Simulation summary

At the an estimate of Ce³⁺'s light (PBEsol ΔSCF and a learned potential's force constants, scaled to measurement) level, Cs2CaH4 (cesium calcium hydride) [I4/mmm, No. 139] shows an estimated Ce³⁺ 5d→4f emission energy of 2.10 eV.